Computed values

## Co3PdSi8 (Pmmm)
GFN1-xTB (tight binding) results
lowest ω_opt(Γ) (< 0 if imaginary): 44.68 cm-1

## SrCaPI (Pmm2, no. 25)
GW (G0W0 from PBE) results
calculated minimum direct energy gap: 2.133 eV

## TiO2 (P6222)
mBJ results
electron band mass: 1.41 m_e
experimental value: TiO2 (anatase, I41/amd): electron mass = 1 m_e (single crystal)

## MgNiF4 (Cmmm, no. 65)
GGA-PBE results
maximum local spin moment: 1.706 μ_B

## Lu2GaScSe6 (P-6m2)
MACE-MPA-0 (machine-learned potential) results
lowest ω_opt(Γ) (< 0 if imaginary): -57.74 cm-1

## LiNbO3 (C2/m, no. 12), -1.6% axial strain in the [100] direction
GGA-PBEsol results
electron band mass: 1.31 m_e

## Ba2CoMoO6 (Fm-3m, no. 225)
HSE results
net magnetic moment μ: 0.30 μB/atom

## RuO2 (P4_2/mnm, no. 136)
GGA-PBEsol results
bulk modulus B: 285 GPa
experimental value: bulk modulus = 270 GPa (rutile, K' assumed 4)

## HgBr2, sheet
GGA-PBEsol results
remark: without LO-TO splitting
highest optical phonon frequency at Γ: 165 cm-1

## Sc6InAlN8 (P-42m, no. 111)
PET-OMAD-S (machine-learned potential) results
mean atomic volume: 13.8 Å^3/atom

## SnSi2Ge3 (I-4m2)
revPBE results
energy relative to the ordered C222 structure: 2.108 meV atom⁻¹

## Al3PAs2 (Imm2), -1% uniaxial strain along [010]
r²SCAN results
remark: doubtful
electron band mass: 0.32 m_e

## PtNiSi (Amm2, no. 38)
GGA-PBEsol results
mean atomic volume: 12.9 Å^3/atom

## alpha′-NaV2O5, input structure: Pmmn, No. 59
GGA-PBEsol results
net magnetic moment μ: 0.12 μB/atom

## Ag (Fm-3m)
WC results
bulk modulus B: 117 GPa
experimental value: bulk modulus = 103 GPa (fcc, isothermal)

## PtSSe (P-6m2, no. 187)
PBE+D3(BJ) results
lowest ω_opt(Γ) (< 0 if imaginary): -208.2 cm-1

## AlBN2 (P-6m2, no. 187)
HSE06@PBE results
calculated minimum direct energy gap: 4.475 eV

## Y2ScInN4 (I-4m2, no. 119)
GGA-PBEsol results
hole eff. mass (directional harmonic avg.): 0.418 m_e
Hill-averaged shear modulus GH: 108.4 GPa
VRH Young's modulus: 270.3 GPa
C11: 322.0 GPa
C12: 93.31 GPa

## ScBiAl2O6 (R3, no. 146)
MACE-MPA-0 (machine-learned potential) results
remark: without LO-TO splitting
highest optical phonon frequency at Γ: 705 cm-1

## Mg2SiO4 (Pbam)
r²SCAN results
ρ_calc: 3.811 g/cm3
mean distance to the closest neighbouring atom: 1.862 angstrom
cell length a: 4.982 angstrom
lattice parameter b: 8.772 angstrom
lattice parameter c: 2.805 angstrom
shortest interatomic distance involving Mg: 2.039 angstrom
experimental value: Mg2SiO4 (phase not stated): density = 3.21 g/cm³ (orthorhombic)

## cubic PbHfO3
r²SCAN results
mean atomic volume: 14.0 Å^3/atom
experimental value: PbHfO3 (Pbam): volume = 14.10 Å³/atom (100 K, diffraction)

## HSnPO3, sheet, +0.75% uniaxial strain in its plane, at right angles to a shortest lattice vector
r²SCAN results
electron band mass: 1.53 m_e

## Hg2SSe (P3m1)
r2SCANh results
remark: doubtful: the k-mesh, or the interpolation on it, may be too coarse
calculated minimum direct energy gap: 0.248 eV

## Ta (Im-3m, no. 229), at 2 GPa
GGA-PBEsol results
cell length a: 3.273 angstrom
ρ_calc: 17.14 g/cm3
mean distance to the closest neighbouring atom: 2.834 angstrom
minimum distance from Ta to its nearest neighbors: 2.834 angstrom
longest Ta–neighbour distance in the first coordination sphere: 2.834 angstrom
relative volume change: -0.954 %
experimental value: Ta (Im-3m) at ambient pressure: density = 16.6 g/cm³ (bulk); Ta (cI2, Im-3m) at ambient pressure: a = 3.298 Å